Compound	Symmetry	Case	Theory	Remark	Result	measured
PbZnO2	P4mm, tetragonal	+2.4% [110] uniaxial strain	rVV10	doubtful: it includes the strain energy of another functional's geometry	elastic strain energy 0.585 meV atom⁻¹	-
SnPb4Ge5	I-4, tetragonal	-	r2SCAN meta-GGA	-	formation enthalpy 0.2 eV atom⁻¹	-
NbTiCo4	F-43m, cubic	-	DFT (PBEsol)	-	density of states within about 0.2 eV of the Fermi energy 1.499 states/eV per atom; spin polarization P close to the Fermi level -1.30 %; largest local spin magnetic moment μ_spin 0.117 μ_B	-
TaNbTe4	P-6m2, hexagonal	(0001)-plane biaxial strain: +1%	optB88-vdW	-	density of states within about 0.2 eV of the Fermi energy 0.989 states/eV per atom	-
HfTi3O8	P2, monoclinic	under biaxial strain of +3% in the (001) plane, other dimensions fixed	DFT (PBE)	doubtful	me* 3.33 m0	-
BaSrTi2O6	P4/mmm	-2.4% uniaxial strain along [110]	DFT (PBEsol)	-	me* 0.55 m0	-
wurtzite boron arsenide	P63mc, hexagonal	-	PET-OMat-S+D3(BJ) (machine-learned potential)	without LO-TO splitting	highest optical phonon frequency at Γ 715 cm-1	BAs (zinc blende, F-43m): highest zone-centre phonon = 698 cm⁻¹ (single crystal, 294 K, Raman spectroscopy)
rock-salt strontium sulphide	-	+3% [001] uniaxial strain	WC	-	wavenumber of the lowest-lying optical phonon at the Brillouin zone centre (negative if imaginary) 150.6 cm-1	-
RuCrCN	P63mc, hexagonal	P = 5 GPa	r2SCAN meta-GGA	-	density of states within about 0.2 eV of the Fermi energy 0.655 states/eV per atom	-
Sn2CGe	P63mc, hexagonal	-	DFT (PBEsol)	-	volume per atom 22 Å^3/atom	-
Cd2PI	P3m1, trigonal	-	HSE06@PBE	-	computed bandgap energy 0.8 eV	-
ScAlN2	C2/m, monoclinic	-	DFT (PBE)	-	computed smallest valence-to-conduction band gap at the same k-point 2.425 eV	-
GeV4C4Sn	P3m1	-	MACE-MPA-0 (machine-learned potential)	-	formation enthalpy 0.1 eV atom⁻¹	-
LaZn	Pm-3m	-	WC	-	density of states within about 0.2 eV of the Fermi energy 1.003 states/eV per atom; avg. Fermi velocity vF 4.439 10⁵ m/s; directionally averaged bare plasma frequency 5.113 eV; (ρλ)_avg over directions 10.63 10⁻¹⁶ Ω m²	-
MgPbZr2S6	Pmm2, orthorhombic	(100)-plane biaxial strain: -1%	PET-OMAD-S (machine-learned potential)	-	volume per atom 27 Å^3/atom	-
CrNbS2O10	P4	+3% uniaxial strain along [100]	r2SCAN meta-GGA	-	computed bandgap energy 0.0 eV	-